Computed values

formula	space group	case	theory	result	observed
shandite-type Sn2Ni3S2	R-3m	under an applied pressure of 2.5 GPa	DFT (PBEsol)	bulk resistivity at room temperature 36.8 micro-ohm cm	Sn2Ni3S2 (R-3m) at ambient pressure: resistivity 40 μΩ cm (polycrystal, 98% dense, 300 K, Linseis LSR3-800)
FeSe2	Pa-3	-	DFT (PBEsol)	speed of sound (longitudinal, polycrystalline) 6.207 km s⁻¹; transverse sound velocity v_t of the polycrystalline aggregate 3.829 km s⁻¹; Debye temperature from elastic wave velocities 505.8 K	FeSe2 (Pnnm): Debye temperature 366 K (calorimetric, low-temperature limit)